Cs2K4SbP (P4/mmm)
functional: HSE06
calculated band gap: 1.82 eV

indium(I) bromide (P4mm)
functional: HSE06
calculated band gap: 1.76 eV
measured: InBr (Cmcm): band gap = 2.13 eV (an indirect exciton gap, at 2 K, by wavelength-modulated absorption, on a single crystal)

K3P (P63/mmc), start: HSE06
functional: GW (G₀W₀@HSE06)
calculated band gap: 1.26 eV

orthorhombic barium fluoride
functional: HSE06
calculated band gap: 9.12 eV
measured: BaF2 (Fm-3m): band gap = 10.5 eV

La3MoN5 (I4/mcm)
functional: HSE06
calculated band gap: 1.51 eV

Gd6MgSb2 (P-62m)
functional: PBE
calculated band gap: 0.00 eV

CsLuHf2O6 (Cmcm)
functional: HSE06
calculated band gap: 6.20 eV

ordered Cs0.4Li0.6I (C2/m)
functional: G0W0 with spin-orbit coupling
calculated band gap: 6.07 eV

Ba2HfO6Sn (Fm-3m)
functional: HSE06
calculated band gap: 5.83 eV

Ag2HgO2 (Ibam)
functional: HSE06
calculated band gap: 1.37 eV

FSSb (Pmc2_1)
functional: r2SCAN+D4
calculated band gap: 2.10 eV

As2CaLi4 (R-3m)
functional: HSE06
calculated band gap: 1.55 eV

orthorhombic calcium hafnate (Pnma)
functional: r2SCANh
calculated band gap: 5.94 eV

Br2ClPbTl (Cmcm)
functional: DD-RSH-CAM with spin-orbit coupling
calculated band gap: 3.58 eV

double perovskite Ba2ScTaO6 (Fm-3m)
functional: HSE06
calculated band gap: 4.68 eV
measured: band gap = 4.66 eV (powder, diffuse reflectance)

Li10N3Br (P-6m2)
functional: HSE06
calculated band gap: 2.48 eV

As2Ba2Zn (Ibam)
functional: an optimally tuned hybrid with spin-orbit coupling
calculated band gap: 1.30 eV

Rb2Fe4Se3S3 (Pm)
functional: r2SCAN+rVV10
calculated band gap: 1.29 eV

BeDyIr2Si (P4/nmm)
functional: PBE
remark: 4f levels left out
calculated band gap: 0.00 eV

CsO3RbTe (P-3m1)
functional: HSE06
calculated band gap: 4.65 eV

rutile-type silica
functional: r2SCAN0
calculated band gap: 9.49 eV
measured: optical gap = 8.75 eV (single crystal, 290 K, optical absorption threshold)

LiInO2 (I41/amd)
functional: PBE0
calculated band gap: 4.11 eV
measured: band gap = 4.0 eV (tetragonal, powder, UV-vis diffuse reflectance)

Lu2S4Th (P2/m)
functional: HSE06
calculated band gap: 0.00 eV

CCo2Ge3Ta3 (P6_3/mcm)
functional: r2SCAN
calculated band gap: 0.00 eV

aluminum arsenate (Cmcm)
functional: HSE06
calculated band gap: 5.09 eV

RaMgI4 (I41/a)
functional: HSEsol
calculated band gap: 4.31 eV

KTlAg2S2 (Pm)
functional: DD-r2SCANH with spin-orbit coupling
calculated band gap: 2.00 eV

tetragonal bismuth oxide bromide (P4/nmm)
functional: r2SCANh
calculated band gap: 3.22 eV
measured: optical gap = 2.63 eV (powder, undoped solvothermal microspheres)

Cl6InRb2Tl (Fm-3m)
functional: r2SCAN+rVV10
calculated band gap: 2.71 eV

MnAlSb2O6 (P1)
functional: HSE06
calculated band gap: 2.48 eV

Cs2LiAuI6 (I4/mmm)
functional: r2SCAN
calculated band gap: 0.87 eV

BrISe (R3)
functional: HSE06
calculated band gap: 1.92 eV